* orthorhombic CaSbO$_{2}$Cl in Pbcm, #57: r²SCAN heat of formation -2.28 eV per atom
* monoclinic Cs$_{3}$Mn$_{2}$F$_{9}$ in C2, #5: HSE06 HSE06 band gap 3.43 eV
* triclinic Tl$_{3}$B$_{2}$Cl$_{9}$ in P$\bar{1}$, #2: r2SCAN+rVV10 volume per atom 26.8 A^3/atom
* Na2SiSe3 in Cc: r²SCAN bulk elastic modulus 21 GPa
* tetragonal Pb$_{2}$InBr$_{5}$ in I4/mcm, #140: PBE heat of formation -0.85 eV per atom
* orthorhombic GaI in Pnma, #62: HSE06 computed direct band gap 2.05 eV
* orthorhombic KLuHgF$_{6}$ in Imm2, #44: r²SCAN crystallographic density D$_{x}$ 6.71 g/cm^3, signed distance to the hull of all other phases (positive above) 41 meV per atom, energy of cohesion 4.33 eV per atom
* trigonal Cs$_{2}$HgSn in P3$_{1}$21, #152: r²SCAN volume per atom 49.0 A^3/atom
* trigonal Ca$_{3}$Cu$_{2}$Zn$_{2}$P$_{4}$ in P$\bar{3}$m1, #164: r2SCAN+rVV10 net spin moment 0.00 μ_B/atom
* monoclinic Li$_{2}$MnO$_{3}$: PBE max. atomic moment 2.38 μ_B, saturation magnetization 0.00 T, magnetic energy difference ΔE = E$_{other}$ − E$_{FM}$ (lowest-energy other order) -18 meV per magnetic atom; vs measured: ordered moment = 2.345 μB (for Mn, 6 K, neutron powder diffraction)
* hexagonal FeI$_{3}$ in P6$_{3}$/mcm, #193: r2SCAN+rVV10 crystallographic density D$_{x}$ 5.22 g/cm^3, energy of cohesion 2.57 eV per atom
* triclinic Na$_{6}$Si$_{2}$O$_{7}$ in P$\bar{1}$, #2: a learned potential, on a structure that the potential relaxed and DFT didn't volume of the MLFF-optimized structure without DFT optimization 13.15 A^3/atom, energy of formation ΔE$_{f}$ from a machine-learned interatomic potential at the geometry optimized with that potential rather than DFT -2.443 eV per atom, ML-potential decomposition energy (negative if stable, structure relaxed by the potential and not by DFT) 56 meV per atom; vs measured: Na6Si2O7 (phase not stated): formation enthalpy = -3583 kJ/mol (298 K)
* cubic LiLaMgAg in F$\bar{4}$3m, #216: r²SCAN heat of formation -0.15 eV per atom
* delta-TiH$_{2}$: PBE heat of formation -0.49 eV per atom; vs measured: formation enthalpy = -144.4 kJ/mol (powder, experimental value quoted from a compilation)
* NiMnTiO4 in Imma: r²SCAN computed VBM–CBM gap 1.03 eV
* Rb2BaHfSi2O8 in P-3m1: r²SCAN heat of formation -3.04 eV per atom